cubic perovskite CsCdF3 in Pm-3m was studied in WC, where its CBM effective mass equals 0.39 m_0.
Pb4SeS3 in Pm-3m was studied in GGA-PBE, where its cell parameter a equals 6.065 Å, its D_calc equals 7.474 g/cm³, its average nearest-neighbor distance ⟨d_NN⟩ equals 3.032 Å, its shortest Se–X distance (X in the first shell) equals 3.032 Å and its first-shell Se bond distance (max.) equals 3.032 Å.
Within WC, GeSn₄S₂Te₃ in I4mm, tetragonal (pressurized to 0.5 GPa) is found to have a calculated electronic band gap of 0.0 eV.
Within PBEsol+D3(BJ), BaCdC₂O₆ in R3̄m, rhombohedral is found to have a formation energy from the elements of -1.9 eV per atom.
Within GGA-PBE, the Cu-Ni-Sn compound Cu₂NiSn in Cmcm, orthorhombic is found to have a cell parameter a of 5.369 Å, a lattice constant b of 9.619 Å, a c of 4.330 Å, a D_calc of 9.044 g/cm³, an average nearest-neighbor distance ⟨d_NN⟩ of 2.591 Å and a shortest Ni–X distance (X in the first shell) of 2.635 Å.
Within DFT-LDA, SnGeSi2P4 in I-4 (remark: doubtful: it includes the strain energy of another functional's geometry) is found to have a formation energy from the elements of 0.1 eV per atom.
Within r2SCAN meta-GGA, AuCrSiO₄ in Pnma, orthorhombic is found to have a magnetization M of 0.4 μ_B/atom.
Within r2SCAN meta-GGA, Th₂BiN₂ (thorium bismuth nitride) in I4/mmm, tetragonal (pressurized to 2 GPa) is found to have a density of states within about 0.2 eV of the Fermi energy of 0.165 states/eV per atom.
Within WC, WRe3Se2Te6 in P3m1 (remark: doubtful) is found to have a maximum site-projected spin moment of 0.252 Bohr magnetons.
Within LAK, diamond-cubic Ge in Fd-3m (remark: without LO-TO splitting) is found to have a highest-frequency Γ mode without LO–TO splitting of 291 cm^-1. Experiment gives Ge (Fd-3m) a highest zone-centre phonon of 301 cm⁻¹ (diamond type, Raman scattering).
TiCo6Ge6 in P6/mmm (-3.6% biaxial strain in the (11-20) plane) was studied in r2SCAN meta-GGA, where its density of states within about 0.4 eV of the Fermi energy equals 0.588 states/eV per atom.
Within optB88-vdW, Nb₄Te₃ (niobium telluride) in R3̄m, rhombohedral is found to have a formation energy from the elements of 0.1 eV per atom.
Within PET-OMAD-S (machine-learned potential), ScGa₅N₆ (scandium gallium nitride) in Cm, monoclinic is found to have a G_VRH of 79.25 GPa, an E_VRH of 205.9 GPa, a Poisson's ratio (Voigt–Reuss–Hill average) of 0.299, a polycrystalline P-wave velocity of 7.034 km/s, a transverse acoustic velocity v_T in polycrystalline form of 3.767 km/s and a Debye characteristic temperature from elastic data of 549.6 K.
KHg in P-1 (+1.5% biaxial strain in the (001) plane) was studied in GGA-PBEsol, where its cell volume per atom equals 36 Å3/atom. Experimentally, unstrained KHg (P-1) has a volume of 36.73 Å³/atom (diffraction).
wolframite-type NiWO₄ was studied in r2SCAN meta-GGA, where its cell parameter a equals 4.586 Å, its lattice constant b equals 5.663 Å, its c equals 4.919 Å, its D_calc equals 7.967 g/cm³, its average nearest-neighbor distance ⟨d_NN⟩ equals 1.883 Å and its conventional unit cell angle β equals 90.06 deg. When it is measured, a = 4.6, b = 5.666, c = 4.912 Å (powder X-ray diffraction, on the paper's own axes).
Within PET-MAD-S 1.6 (machine-learned potential), the Ru-Rh compound Ru₇Rh₃ in P3m1, trigonal ((101̄0) plane strained biaxially by +3%) is found to have a cell volume per atom of 14 Å3/atom.